Simulation summary

We ran HSE06 on the Vac_O⁰ defect (next to 1 Mg, 2 Si and 1 Zn) in MgZn₃Si₂O₈ (space group Imm2, No. 44) (28-atom cell) and found that its calculated widest gap near the Fermi level is 2.894 eV and its calculated gap between filled and empty levels is 2.894 eV.
When the Bi_Hg defect in AgHg₂GaSe₄ (space group I4̄2m, No. 121) (1 in 8) is calculated with HSE06, the calculated widest gap near the Fermi level is 0.854 eV and the calculated gap between filled and empty levels is 0.000 eV.
When the S_O defect in GdBi₂O₄Cl (space group P4/mmm, No. 123) (1 in 16) is calculated with HSE06, the calculated widest gap near the Fermi level is 1.665 eV, the calculated gap between filled and empty levels is 1.665 eV, the net spin moment of the cell is 28 μB and the largest spin moment on one atom is 6.842 μB. Measurements on undoped GdBi2O4Cl (P4/mmm) find a band gap of 2.34 eV (powder, diffuse reflectance).
When the Bi_Nb defect in tetragonal yttrium niobate (10% Bi) is calculated with r²SCAN+D3(BJ), the calculated widest gap near the Fermi level is 2.425 eV and the calculated gap between filled and empty levels is 2.425 eV. As measured, undoped YNbO4 (monoclinic fergusonite, C2/c) has a band gap of 4.56 eV (powder, 300 K, diffuse reflectance).
When NaRhS₂ (space group R3̄m, No. 166) is calculated with AM05, the calculated widest gap near the Fermi level is 0.780 eV and the calculated gap between filled and empty levels is 0.780 eV.
We ran DD-r²SCANH on W2SSe2Te (space group P3m1) and found that its calculated widest gap near the Fermi level is 0.951 eV and its calculated gap between filled and empty levels is 0.951 eV.
We ran LDA on orthorhombic indium monosulfide (remark: doubtful: the k-points may have missed a band edge, or a crossing of bands) and found that its calculated widest gap near the Fermi level is 1.001 eV and its calculated gap between filled and empty levels is 1.001 eV. Measurements on it find a band gap of 2.07 eV (β, orthorhombic, indirect).
When IGZO (space group Cmcm, No. 63) is calculated with MVS, the calculated widest gap near the Fermi level is 1.924 eV and the calculated gap between filled and empty levels is 1.924 eV. In the lab, InGaZnO4 (phase not stated) shows a band gap of 3.4 eV.
When the Vac_Cu⁰ defect in a sheet of copper aluminum telluride (36-atom cell) is calculated with HSEsol (remark: doubtful: the run may have ended in a false, metastable or unconverged electronic or spin state), the calculated widest gap near the Fermi level is 1.211 eV, the net spin moment of the cell is 1.008 μB and the largest spin moment on one atom is 0.192 μB.
We ran r²SCAN+rVV10 on the Heᵢ⁰ defect in KNa₂P (space group Pmmn, No. 59) (32-atom cell) and found that its calculated widest gap near the Fermi level is 0.751 eV and its calculated gap between filled and empty levels is 0.751 eV.
When the Zn_Ge⁰ defect in ZnInGeN₃ (space group P2₁, No. 4) (36-atom cell) is calculated with PBEsol (remark: doubtful: the moment doesn't fit the electron count, so bands are partly filled on this k-mesh), the calculated widest gap near the Fermi level is 0.638 eV and the calculated gap between filled and empty levels is 0.000 eV.
When Ge substituting for Nb in wolframite-type ScNbO4 (space group P2/c) (1 in 8) is calculated with HSE06, the calculated widest gap near the Fermi level is 3.873 eV, the calculated gap between filled and empty levels is 0.568 eV, the net spin moment of the cell is 1 μB and the largest spin moment on one atom is 0.390 μB. When ScNbO4 (P2/c) is measured, the optical gap is 4.8 eV (from a fit with excitons, not a Tauc plot, at room temperature, by diffuse reflectance, on a powder).
We ran HSE06 on chalcopyrite zinc silicon arsenide (space group I4̄2d, No. 122) and found that its calculated widest gap near the Fermi level is 1.819 eV and its calculated gap between filled and empty levels is 1.819 eV. When it is measured, the band gap is 1.74 eV (chalcopyrite, 300 K).
When Li5PS4Cl2 (space group Amm2) is calculated with HSE06, the calculated widest gap near the Fermi level is 3.815 eV and the calculated gap between filled and empty levels is 3.815 eV.
We ran r²SCAN+D3(BJ) on Ba substituting for Rb in CsRbOsO4 (space group I-4) (1 in 4) and found that its calculated widest gap near the Fermi level is 1.635 eV and its calculated gap between filled and empty levels is 0.077 eV.
When a neutral In vacancy in LiZrNiIn (space group F-43m) (32-atom cell) is calculated with r2SCAN, the calculated widest gap near the Fermi level is 0.223 eV and the calculated gap between filled and empty levels is 0.000 eV.
When Se substituting for As (site 3 of 4) in Ga7P3As4 (space group R3m) (6.25% Se) is calculated with HSE06, the calculated widest gap near the Fermi level is 1.355 eV and the calculated gap between filled and empty levels is 0.000 eV.
When Cs₃RbCd₂Pb₂ (space group Pm, No. 6) is calculated with PBEsol, the calculated widest gap near the Fermi level is 0.273 eV and the calculated gap between filled and empty levels is 0.273 eV.
We ran r²SCAN+rVV10 on SnZrO₃ (space group R3̄, No. 148) and found that its calculated widest gap near the Fermi level is 2.361 eV and its calculated gap between filled and empty levels is 2.361 eV.
When the S_O defect (site 1 of 3) in CuB₂SnO₆ (space group P1̄, No. 2) (1 in 18) is calculated with DD-RSH-CAM (remark: doubtful), the calculated widest gap near the Fermi level is 4.561 eV.
When Cs₃CdBr₅ (space group I4/mcm, No. 140) is calculated with r2SCAN, the calculated widest gap near the Fermi level is 3.682 eV and the calculated gap between filled and empty levels is 3.682 eV.
We ran HSE06 on the Cs_K defect in Fr₂KAlCl₆ (space group Fm3̄m, No. 225) (1 in 4) and found that its calculated widest gap near the Fermi level is 5.962 eV and its calculated gap between filled and empty levels is 5.962 eV.
We ran HSE06 on CsGeBrI₂ (space group P1, No. 1) and found that its calculated widest gap near the Fermi level is 0.853 eV and its calculated gap between filled and empty levels is 0.853 eV.
We ran HSE06 on CaMg₅Se₆ (space group C2/m, No. 12) and found that its calculated widest gap near the Fermi level is 3.034 eV and its calculated gap between filled and empty levels is 3.034 eV.
When the Cl_Se defect (site 2 of 3) in La₃MnGaSe₇ (space group P6₃, No. 173) (1 in 28) is calculated with HISS (remark: not the ground state), the calculated widest gap near the Fermi level is 2.177 eV, the calculated gap between filled and empty levels is 0.422 eV, the net spin moment of the cell is 19 μB and the largest spin moment on one atom is 4.587 μB.
When the Vac_O⁰ defect in K₂Sc₂As₂O (space group I4/mmm, No. 139) (35-atom cell) is calculated with HSE06, the calculated widest gap near the Fermi level is 0.458 eV and the calculated gap between filled and empty levels is 0.000 eV.
When In₂Al₂BAs₅ (space group R3m, No. 160) is calculated with PBE0, the calculated widest gap near the Fermi level is 0.588 eV and the calculated gap between filled and empty levels is 0.588 eV.
We ran r²SCAN+D4 on a neutral Ga-on-Al antisite (site 3 of 3) in GaAl3N4 (space group Cc) (32-atom cell) and found that its calculated widest gap near the Fermi level is 3.859 eV and its calculated gap between filled and empty levels is 3.859 eV. In the lab, Al0.75Ga0.25N (alloy, wurtzite, P63mc) shows a band gap of 5.25 eV (film, 300 K, deep-UV photoluminescence).
We ran CAM-B3LYP on As substituting for S (5-fold site) in SrSnS3 (space group Cmcm) (1 in 18) and found that its calculated widest gap near the Fermi level is 3.406 eV, its calculated gap between filled and empty levels is 3.406 eV, its net spin moment of the cell is 1 μB and its largest spin moment on one atom is 0.547 μB.
We ran DD-PBE0 on CdZn3Sn2O8 (space group R-3m) and found that its calculated widest gap near the Fermi level is 2.288 eV and its calculated gap between filled and empty levels is 2.288 eV.
We ran PBEsol on the As_P⁰ defect (site 1 of 2) in Ga₄PAs₃ (space group Cm, No. 8) (32-atom cell) and found that its calculated widest gap near the Fermi level is 0.693 eV and its calculated gap between filled and empty levels is 0.693 eV. As measured, Ga4PAs3 (alloy, F-43m) has a band gap of 1.72 eV (film, photoluminescence).
When the Vac_S⁰ defect (site 4 of 4) in Zn₂SSe (space group Pm, No. 6) (32-atom cell) is calculated with B1WC, the calculated widest gap near the Fermi level is 2.381 eV and the calculated gap between filled and empty levels is 2.381 eV.